Calculated properties

According to GGA-PBEsol, the Sr-Cu compound SrCu3 in R-3m has a mean density of states in a window of roughly ±0.4 eV centred on EF of 0.407 states/eV per atom. According to vdW-DF3-opt1, the (0001) surface of hexagonal YH3O3 in P63/m (5.2 Å film) (remark: doubtful: it includes the strain energy of another functional's geometry) has a specific surface energy of 0.95 J/m². At the r²SCAN level, the (100) facet of Ca2Cu3O5 (calcium copper oxide) in Cmmm (7.7 Å film) shows a work function Φ of 4.59 eV. According to SevenNet-l3i5 (machine-learned potential), the (010) surface of Pb3SSe2 in C2/c (12.8 Å film) has a specific surface energy of 0.25 J/m². According to r²SCAN+SOC, NdSbTe in P4/nmm (remark: doubtful: the run may have ended in a false, metastable or unconverged electronic or spin state) has a mean density of states in a window of roughly ±0.2 eV centred on EF of 1.466 states/eV per atom, a maximum local spin moment of 2.890 μ_B and a maximum absolute site-resolved orbital moment m_orb of 1.386 μ_B. In experiments on it, the ordered moment is 1.7 μB (for Nd, 1.8 K, neutron powder diffraction). According to PET-OMat-S (machine-learned potential), the Ni-Cu-Al compound Ni3Cu2Al5 in Cmmm has a frequency of the lowest Γ-point optical mode (negative values denote imaginary frequencies) of 47.67 cm-1. At the HSE level, Sr2CaPbTe4 (strontium calcium lead telluride) in P2/m shows a computed largest gap near EF of 2.771 eV and a computed energy of the lowest unoccupied state relative to the highest occupied state of 2.771 eV. According to GGA-PBEsol, a Pt_Ag center (4-fold site) in Ag2SiS3 in P2_1/c (6.25% Pt) has a net spin magnetisation per cell of 1 μ_B and a maximum local spin moment of 0.321 μ_B. According to BLYP, a W_Mo center in Nb-Mo-Cr compound NbMoCr4 in F-43m (1 in 4) (remark: doubtful: it includes the strain energy of another functional's geometry) has a substitutional energy of -0.07 eV. According to HSE, the (100) facet of Ti-Co-In compound Ti2CoIn in C2/m (12.3 Å film) has a mean density of states in a window of roughly ±0.2 eV centred on EF of 0.502 states/eV per atom. According to MACE-MPA-0+D3(BJ) (machine-learned potential), Hf4TeSe3H4I4 in R3m has a G_Hill of 23.97 GPa, a modulus of elasticity (Hill average) of 59.92 GPa, a C11 of 139.3 GPa, a C12 of 42.53 GPa, a C13 of 4.17 GPa and a C33 of 46.07 GPa. According to r²SCAN, a Sn_Si[0] center (site 5 of 5) in ordered Si0.5Ge0.1Sn0.4 in Imm2 (30-atom cell, from the pure elements) has a defect formation enthalpy ΔHf of -0.04 eV.